Crystal; Symmetry; Case; Method; Remark; Result; experiment
La2TiCoO6; Fm-3m; at 16 GPa; PBEsol+U; -; "electronic DOS in a window of about ±0.2 eV centered on the Fermi energy 0.402 states/eV per atom; spin polarisation in the vicinity of the Fermi level -99.83 %; maximum atom-resolved spin moment 2.685 μ_B"; La2TiCoO6 (P21/c) at ambient pressure: ordered moment = 2.88 μB (for Co, 1.5 K, neutron powder diffraction)
GeGaSbTe4; -; sheet; RPBE+SOC; doubtful; conduction band minimum below the vacuum level 4.82 eV; -
ordered Hf0.5Zr0.5; P-6m2; -; LDA; -; "electronic DOS in a window of about ±0.2 eV centered on the Fermi energy 1.011 states/eV per atom; average Fermi velocity 3.142 10⁵ m/s"; -
Al2InGaTeSe3; -; two-dimensional crystal, biaxial in-plane strain ε = +2%; LDA; doubtful; valence band maximum below the vacuum level 6.01 eV; -
CsCl-type TlI; -; -; PBEsol; without LO-TO splitting; ω_max(Γ) 35 cm^-1; zone-centre TO phonon = 52 cm⁻¹ (CsCl type)
Ge2NPO; Cc; +3.6% biaxial strain in the (001) plane; PBEsol; doubtful; hole effective mass mh* harmonically averaged over directions 1.209 mₑ; -
Fe6SnPb2Si3; P3m1; keeping the Fe6SnGe2Si3 lattice; PBEsol; -; net spin moment 0.52 Bohr magnetons per atom; -
HfSnO4; Cmmm; (001) plane strained biaxially by -2.25%, remaining dimensions unchanged; PBEsol; -; "strain energy 19.17 meV per atom; average in-plane stress (tensile positive) -11.21 GPa"; -
Hf2ZrTiSi4; Pm; -; PET-OMAD-S (machine-learned potential); -; formation energy per atom -0.91 eV atom⁻¹; -
Ba4SrZr5O15; Cmmm; +0.75% isotropic strain within the (001) plane; PET-MAD-S 1.6 (machine-learned potential); -; volume 14.9 A^3/atom; -
CaF2; Fm-3m; +0.5% biaxial strain in the (111) plane; PBE; -; "hole effective mass mh* harmonically averaged over directions 1.859 mₑ; strain energy 0.260 meV per atom; average in-plane stress (tensile positive) 0.589 GPa"; -
Y3AlO6; Cm; +1.2% isotropic strain within the (001) plane; PBEsol; -; volume 14.1 A^3/atom; -